W2HfSi2C5 [P3m1] by PBEsol (remark: without LO-TO splitting) -> highest-frequency Γ mode without LO–TO splitting 827 1/cm
TaNi₄Al₅ [No. 123] by PBEsol (remark: without LO-TO splitting) -> highest-frequency Γ mode without LO–TO splitting 364 1/cm
Y₃Ru₂Ni [No. 123], +2% biaxial strain in (110), no Poisson relaxation by r2SCAN (remark: without LO-TO splitting) -> highest-frequency Γ mode without LO–TO splitting 208 1/cm
TlLiCd₃O₄ [No. 8] by PBEsol (remark: without LO-TO splitting) -> highest-frequency Γ mode without LO–TO splitting 520 1/cm
In₄N₂PAs [No. 6] by PBEsol (remark: without LO-TO splitting) -> highest-frequency Γ mode without LO–TO splitting 490 1/cm
4H-stannic sulfide, shear strain of +2.25% between the [1-100] and [11-20] directions by rVV10 (remark: without LO-TO splitting) -> highest-frequency Γ mode without LO–TO splitting 330 1/cm [expt.: unstrained SnS2 (P-3m1): highest zone-centre phonon = 339 cm⁻¹ (single crystal, room-temperature far-infrared reflectivity)]
Nb₂Ni₄Al₃Ge₃ [No. 139], at a pressure of 10 GPa by MACE-MPA-0 (machine-learned potential) (remark: without LO-TO splitting) -> highest-frequency Γ mode without LO–TO splitting 344 1/cm
CaAgGa3 [I-4m2] by PBEsol (remark: without LO-TO splitting) -> highest-frequency Γ mode without LO–TO splitting 238 1/cm
Y₂Au₂In [No. 65] by optPBE-vdW (remark: without LO-TO splitting) -> highest-frequency Γ mode without LO–TO splitting 147 1/cm
BaSBr [Immm] by r2SCAN (remark: without LO-TO splitting) -> highest-frequency Γ mode without LO–TO splitting 485 1/cm
CdYSn₂ [No. 123] by LDA (remark: without LO-TO splitting) -> highest-frequency Γ mode without LO–TO splitting 179 1/cm
BaMgAsBr [P4/nmm], -2% biaxial strain in the (110) plane by PBEsol (remark: without LO-TO splitting) -> highest-frequency Γ mode without LO–TO splitting 273 1/cm
Ta3N5 [Cmcm], +2.25% biaxial strain in the (010) plane by PBEsol (remark: without LO-TO splitting) -> highest-frequency Γ mode without LO–TO splitting 864 1/cm [expt.: Ta3N5 (orthorhombic Ta3N5, Cmcm): highest zone-centre phonon = 910 cm⁻¹ (film, 300 K, Raman spectroscopy)]
WRu₂Ge [No. 123] by PET-OMat-S (machine-learned potential) (remark: without LO-TO splitting) -> highest-frequency Γ mode without LO–TO splitting 222 1/cm
MgScZnGa [Pmmm] by HSE06 (remark: without LO-TO splitting) -> highest-frequency Γ mode without LO–TO splitting 280 1/cm
Ag₅Mg [No. 155] by PBEsol (remark: without LO-TO splitting) -> highest-frequency Γ mode without LO–TO splitting 225 1/cm
GaAlN2 [R3m] by HSE12s (remark: without LO-TO splitting) -> highest-frequency Γ mode without LO–TO splitting 829 1/cm
Sn₄S₂SeTe [No. 12] by PET-OMat-S (machine-learned potential) (remark: without LO-TO splitting) -> highest-frequency Γ mode without LO–TO splitting 162 1/cm
In2Al2PSb3 [P3m1], on the lattice of In2Ga2PSb3 by r2SCAN (remark: without LO-TO splitting) -> highest-frequency Γ mode without LO–TO splitting 413 1/cm
Mg3NSb [Pm-3m] by PBEsol (remark: without LO-TO splitting) -> highest-frequency Γ mode without LO–TO splitting 452 1/cm
GdAsO₄ (gadolinium(III) arsenate) [No. 141], shear strain of +1.12% between the [110] and [001] directions by PET-OMat-S (machine-learned potential) (remark: without LO-TO splitting) -> highest-frequency Γ mode without LO–TO splitting 827 1/cm [expt.: unstrained GdAsO4 (I41/amd): highest zone-centre phonon = 887 cm⁻¹ (polarised Raman)]
VO (vanadium(II) oxide) [No. 129], shear strain of +0.75% between the [100] and [001] directions by HSEsol (remark: doubtful: the cell may not be fully relaxed; without LO-TO splitting) -> highest-frequency Γ mode without LO–TO splitting 536 1/cm
SrZrAs₂O₈ [No. 12] by PBEsol (remark: without LO-TO splitting) -> highest-frequency Γ mode without LO–TO splitting 921 1/cm
V₂Co₃Ni [No. 65] by PBEsol (remark: without LO-TO splitting) -> highest-frequency Γ mode without LO–TO splitting 311 1/cm